ordered Mo0.25W0.75S2 (space group P-6m2, No. 187) by HISS → theoretical direct band gap 2.321 eV; vs lab value: Mo0.25W0.75S2 (alloy, P63/mmc): band gap = 2.27 eV (1 layer, 300 K, scanning tunnelling spectroscopy)
PbCaF4 (lead calcium fluoride) (space group P4/mmm, No. 123) by HSE12 → theoretical direct band gap 6.521 eV
N2 Si1 (space group Pa-3, No. 205), (001)-plane biaxial strain: +1.2% by PBE0 → theoretical direct band gap 7.982 eV
CaZn4Se4Te (space group Imm2), +1.5% shear strain between [100] and [010] by DFT (LDA) → theoretical direct band gap 1.110 eV
lead thiosilicate (space group P21/m, No. 11) by DSH → theoretical direct band gap 2.907 eV
ordered Cd0.4Mg0.6S0.4Te0.6 (space group R3m, No. 160) by hybrid DFT (HSE06) → theoretical direct band gap 1.492 eV
KYTe2 (space group P-3m1) by TPSSh → theoretical direct band gap 2.541 eV
Ga1 Hf1 In1 N4 Zn1 (space group Pm, No. 6) by HISS+SOC → theoretical direct band gap 2.332 eV
ScAg2GaS4 (space group I-4) by DFT (LDA) → theoretical direct band gap 1.852 eV
In1 Na1 P2 S3 Se3 (space group P1, No. 1), fixed NaAlP2Se3S3 cell by mBJ → theoretical direct band gap 2.888 eV
ordered SnS1.5Se0.5 (space group C2/m, No. 12) by HISS → theoretical direct band gap 1.814 eV
ordered Cd0.6Hg0.4Se (space group R3m, No. 160) by HSE12 → theoretical direct band gap 0.959 eV
AuBS2 (space group P21) by evGW0@PBEsol → theoretical direct band gap 1.523 eV
Cd3Hg2STe4 (space group Imm2) by DFT (r2SCAN) → theoretical direct band gap 0.282 eV
ZnN6 (space group P21/c), +1% biaxial strain in the (100) plane by r²SCAN+rVV10 → theoretical direct band gap 4.277 eV
strontium orthogermanate (space group P21/m, No. 11), under 2 GPa pressure by r²SCANh → theoretical direct band gap 5.386 eV
BeHg2ZnS4 (beryllium mercury zinc sulfide) (space group P3m1, No. 156) by DFT (r2SCAN) → theoretical direct band gap 0.695 eV
CdLa2SiO6 (space group R-3) by sX-LDA → theoretical direct band gap 5.706 eV
Al1 Cu2 O1 Se3 Tl1 (space group P1, No. 1) by hybrid DFT (HSE06) → theoretical direct band gap 0.632 eV
ordered Sc0.25Ga0.25Al0.5N (space group P3m1, No. 156), -1% [0001] uniaxial strain by hybrid DFT (HSE06) → theoretical direct band gap 4.356 eV
wolframite-type magnesium tungstate (space group P2/c, No. 13), (001)-plane biaxial strain: +2% by hybrid DFT (HSE06) → theoretical direct band gap 5.005 eV, strain energy per atom 6.460 meV atom⁻¹, average in-plane normal stress (+ tensile, − compressive) 4.532 GPa; vs lab value: MgWO4 (P2/c): optical gap = 4.17 eV (at an unstated temperature, by ultraviolet–visible spectroscopy, on a sample made by solid-state reaction)
AgGa4AlTe8 (silver gallium aluminum telluride) (space group P-42m, No. 111) by HISS+SOC → theoretical direct band gap 1.160 eV, harmonic mean of the directional hole effective masses 0.262 m₀
K1 O2 Sb1 (space group C2/c, No. 15) by DFT (r2SCAN) → theoretical direct band gap 2.265 eV
barium carbide (space group C2/c, No. 15) by DD-RSH-CAM → theoretical direct band gap 4.865 eV